| compound | space group | system | method | remark | result | experiment |
|---|---|---|---|---|---|---|
| hexagonal SnCrO₂ | P6₃/mmc | - | optB88-vdW+U | - | density of states within about 0.2 eV of the Fermi energy 0.104 states/eV per atom; spin polarization near the Fermi level 1.13 %; largest on-site spin moment 3.028 Bohr magnetons | - |
| L12 Pd₃Pt | - | -3% (001) biaxial strain, out-of-plane dimension fixed | PET-OMat-S (machine-learned potential) | without LO-TO splitting | ω_max(Γ) 243 cm^-1 | - |
| Ti2Pd2Zn2InAl | P-4m2 | - | PBEsol | - | C33 156.8 GPa; C44 68.28 GPa; Poisson's ratio (Hill) 0.374; isotropic aggregate V_P 4.905 km/s; transverse sound velocity v_t of the polycrystalline aggregate 2.197 km/s; θ_D from the mean sound velocity 296.9 K | - |
| rhombohedral ScKO₂ | R3m | - | r²SCAN | - | E_form -3.0 eV per atom | - |
| tetragonal AgPtW | P4/nmm | - | EAM (force field) | - | lowest zone-center optical phonon frequency (negative if imaginary) 46.25 cm^-1 | - |
| brownmillerite-type In₂Sr₂O₅ | - | +2.4% (100) biaxial strain, out-of-plane dimension fixed | DD-PBE0 | - | computed energy gap 3.0 eV | - |
| rhombohedral In₃ScZn₂O₈ | R3̄m | - | r2SCAN+D3(BJ)-ATM | - | electron effective mass 0.26 m0 | - |
| tetragonal indium metal | I4/mmm | ε_biax = +1.5% in the (100) plane | PBEsol | - | e-ph coupling constant 0.962; electron mean free path λ (300 K) 8.918 nm | unstrained In (I4/mmm): electron–phonon coupling constant = 0.805 (inversion of superconducting tunnelling spectra) |
| hexagonal Lu₂CN₂O₂ | P6₃/mmc | - | r²SCAN | - | computed energy gap 4.3 eV | - |
| hexagonal WNb₄CN₄ | P6̄m2 | - | PET-OMat-S (machine-learned potential) | - | G_Hill 188.3 GPa; Hill-averaged Young's modulus 469.7 GPa; C11 549.9 GPa; C12 178.2 GPa; C13 163.4 GPa; C33 688.0 GPa | - |
| cubic ZnCo | Pm3̄m | - | HISS | doubtful; without LO-TO splitting | ω_max(Γ) 210 cm^-1 | - |
| rhombohedral Sn₄CdS₅ | R3̄m | - | HSE06 | - | average volume per atom 24 Å³/atom | - |